Q: What does LDA give for orthorhombic ordered Cd0.5Zn0.5AlGaO4 [Imm2, No. 44]?
A: The average volume per atom is 10.2 A^3/atom.

Q: What does PET-OMAD-S (machine-learned potential) give for triclinic ordered In0.8Al0.2As0.6P0.2Sb0.2 [P1, No. 1]?
A: The average volume per atom is 27.5 A^3/atom.

Q: What does SevenNet-0 (machine-learned potential) give for triclinic Hf1 O8 Ru1 Ta1 Ti1 [P-1, No. 2]?
A: The average volume per atom is 11.7 A^3/atom.

Q: What does bond-order (force field) give for wurtzite CdTe?
A: The average volume per atom is 34.1 A^3/atom.
In the lab, CdTe (F-43m) shows a volume of 34.01 Å³/atom (diffraction).

Q: What does PET-OMat-S (machine-learned potential) give for hexagonal TaV3Nb2N6 (tantalum vanadium niobium nitride) [P-6, No. 174]?
A: The average volume per atom is 10.7 A^3/atom.

Task: estimate the PBE+D3(BJ) result for hexagonal ZrS2 (zirconium sulfide) [P6_3/mmc, No. 194].
Answer: average volume per atom 21.5 A^3/atom

Q: What does PBE give for GaIn2PAs2 [I-4m2]?
A: The average volume per atom is 26.6 A^3/atom.

Q: What does SevenNet-0 (machine-learned potential) give for monoclinic ordered Sn0.5Ge0.5PbSeS [Pm, No. 6]?
A: The average volume per atom is 27.6 A^3/atom.

Task: estimate the PBE result for ZnS [Imm2].
Answer: average volume per atom 20.2 A^3/atom
When ZnS (16-layer polytype, P63mc) is measured, the volume is 19.78 Å³/atom (diffraction).

Q: What does PET-MAD-S 1.6 (machine-learned potential) give for MoWSi4 [P4/nmm]?
A: The average volume per atom is 13.3 A^3/atom.

Q: What does r²SCAN give for orthorhombic ordered Ga0.5Al0.5As0.5P0.5 [I2_12_12_1, No. 24]?
A: The average volume per atom is 21.7 A^3/atom.

Q: What does PBEsol give for triclinic Ag1 Al4 Ga2 Hf4 Zn1 [P-1, No. 2]?
A: The average volume per atom is 16.8 A^3/atom.

Task: estimate the r²SCAN result for tetragonal PtPd2 intermetallic [I4/mmm, No. 139].
Answer: average volume per atom 15.0 A^3/atom

Task: estimate the PBEsol result for orthorhombic Ni2Cu3 intermetallic [Immm, No. 71].
Answer: average volume per atom 11.0 A^3/atom

Task: estimate the SevenNet-l3i5 (machine-learned potential) result for rhombohedral ordered Ba0.5Sr0.5ZrO3 [R3m, No. 160].
Answer: average volume per atom 15.1 A^3/atom

Task: estimate the PET-OMat-S (machine-learned potential) result for IrCoAl2 [Fm-3m].
Answer: average volume per atom 12.8 A^3/atom

Task: estimate the PBEsol result for BaN2 [C2/c].
Answer: average volume per atom 17.7 A^3/atom
In experiments on it, the volume is 18.37 Å³/atom (295 K, diffraction).

Task: estimate the PET-OMat-S (machine-learned potential) result for TaMoN2 [P-6].
Answer: average volume per atom 11.2 A^3/atom

Q: What does PBEsol give for hexagonal TiN (titanium nitride) [P6_3/mmc, No. 194]?
A: The average volume per atom is 9.3 A^3/atom.
In the lab, TiN (Fm-3m) shows a volume of 9.49 Å³/atom (diffraction).

Q: What does PET-OMAD-S (machine-learned potential) give for Hf3Sb [P63/mmc]?
A: The average volume per atom is 20.9 A^3/atom.

Task: estimate the PBEsol result for triclinic ordered Ba0.75Sr0.25SnO2 [P1, No. 1].
Answer: average volume per atom 18.9 A^3/atom

Task: estimate the MACE-MPA-0 (machine-learned potential) result for rhombohedral BaAl2TiO6 (barium aluminum titanium oxide) [R-3, No. 148].
Answer: average volume per atom 14.0 A^3/atom

Task: estimate the PBE+D3(BJ) result for monoclinic Bi2 In1 Sb1 Te6 [Pm, No. 6].
Answer: average volume per atom 32.2 A^3/atom

Q: What does PBEsol give for tetragonal B2 C1 Ni2 Pr1 [I4/mmm, No. 139]?
A: The average volume per atom is 10.8 A^3/atom.